When α-PbO2-type SnO2 (Pbcn) is calculated with DFT-PBEsol, the average volume per atom is 12 Å3/atom. Experiment gives SnO2 (P42/mnm) a volume of 11.91 Å³/atom (diffraction).

When Ti7NiSi8 (Cm) (at a pressure of 8 GPa) is calculated with DFT-PBE, the average volume per atom is 14 Å3/atom.

When ordered In0.75Ga0.25P (Cm) (uniaxial strain ε = +1% along [001]) is calculated with PET-MAD-S 1.6 (machine-learned potential), the average volume per atom is 24 Å3/atom.

When TaNb2C3 (Immm) (uniaxial strain ε = -2.25% along [001]) is calculated with PET-OMat-S (machine-learned potential), the average volume per atom is 11 Å3/atom.

When stishovite (SiO2) (P4_2/mnm) is calculated with DFT-PBE, the average volume per atom is 8 Å3/atom. In experiments on it, the volume is 7.77 Å³/atom (diffraction).

We ran GFN1-xTB (tight binding) on RuCo4Si10 (R-3m) (uniaxial strain ε = +3% along [0001]) and found that its average volume per atom is 14 Å3/atom.

We ran PBE+D3(BJ) on InGaSe2 (P-6m2) and found that its average volume per atom is 27 Å3/atom.

We ran PET-MAD-S 1.6+D3(BJ) (machine-learned potential) on MoAsBr (R3m) (at a pressure of 2 GPa) and found that its average volume per atom is 20 Å3/atom.

We ran PET-OMAD-S (machine-learned potential) on LaYSc2O6 (P-6m2) and found that its average volume per atom is 14 Å3/atom.

We ran optB88-vdW on rock-salt ZrN (Fm-3m) and found that its average volume per atom is 12 Å3/atom. In the lab, it shows a volume of 11.99 Å³/atom (diffraction).

When Sc2InAlN4 (I-4m2) is calculated with DFT-PBEsol, the average volume per atom is 11 Å3/atom.

We ran PW91 on beta-MoGe2 and found that its average volume per atom is 16 Å3/atom. Experiment gives MoGe2 (Pnma) a volume of 15.65 Å³/atom (diffraction).

When Li3FeN2 (Ibam) (uniaxial strain ε = -2.4% along [010]) is calculated with DFT-PBEsol, the average volume per atom is 8 Å3/atom.

When PdSn4 (Ccce) is calculated with DFT-PBEsol, the average volume per atom is 24 Å3/atom. As measured, PdSn4 (Ccce) has a volume of 23.55 Å³/atom (diffraction).

We ran PBE+U on Pt2MnO4 (Fd-3m) and found that its average volume per atom is 13 Å3/atom.

We ran DFT-PBE on Nb4AlTe8 (F-43m) and found that its average volume per atom is 27 Å3/atom.

When cristobalite-type BPO4 (I-4) is calculated with r2SCAN+D4, the average volume per atom is 10 Å3/atom. When it is measured, the volume is 10.38 Å³/atom (diffraction).

We ran PET-OMat-S (machine-learned potential) on LuAu2In (Fm-3m) and found that its average volume per atom is 21 Å3/atom. Experimentally, it has a volume of 19.84 Å³/atom (diffraction).

When wurtzite ZnS (P6_3mc) (+1% isotropic strain within the (0001) plane) is calculated with PET-OMat-S (machine-learned potential), the average volume per atom is 21 Å3/atom. In experiments on unstrained ZnS (P63mc), the volume is 19.81 Å³/atom (diffraction).

We ran optB88-vdW on Mg5S2Se2Te (I-4m2) and found that its average volume per atom is 27 Å3/atom.

When SrSnO3 (P4/mbm) (-2.25% biaxial strain in the (001) plane) is calculated with rigid-ion Morse (force field), the average volume per atom is 13 Å3/atom. When unstrained SrSnO3 (Pnma) is measured, the volume is 13.13 Å³/atom (diffraction).

When ordered Hf0.25Ti0.75O2 (C2/m) is calculated with PET-OMAD-S (machine-learned potential), the average volume per atom is 11 Å3/atom.

When ordered MnS0.5Se0.5 (P3m1) is calculated with PW91 (remark: not the ground state), the average volume per atom is 24 Å3/atom.

We ran SevenNet-l3i5 (machine-learned potential) on Ga2S2Te (I4_1md) (+2.4% isotropic strain within the (001) plane) and found that its average volume per atom is 28 Å3/atom.